Calculated properties

C18H12Br4 in P-1 by HSE06+D3 -> calculated energy gap 2.20 eV
Pb2HgS3 in Immm by HSE -> calculated energy gap 0.41 eV
Cd3STe2 in Imm2, -3% biaxial strain in the (001) plane by HSE -> calculated energy gap 1.07 eV
Mn2CuCd in F-43m by DFT-LDA -> calculated energy gap 0.00 eV
ScV2Ga4 in I4/mmm by HSE -> calculated energy gap 0.00 eV
Hf3PtSe8 in P1, -1% biaxial strain in the (001) plane by HSE06+D3 -> calculated energy gap 1.02 eV
Ag2In2STe3 in C2 by HSEsol -> calculated energy gap 0.95 eV
C8H14O4 in P1, at 0.5 GPa by DFT-LDA -> calculated energy gap 4.86 eV
NiAuSn8 in C222, -2% biaxial strain in the (001) plane by r²SCAN -> calculated energy gap 0.00 eV
C30H12O4 in P-1, at 6 GPa by DFT-LDA -> calculated energy gap 1.01 eV; vs measured: C30H12O4 (P-1): optical gap = 2.2 eV (film, UV-vis absorption onset)
In2Sb2S3Te3 in P2/m, +3.6% shear strain between [100] and [010] by DFT-LDA -> calculated energy gap 0.00 eV
Rb3SbBr6 in Fm-3m by WC -> calculated energy gap 2.77 eV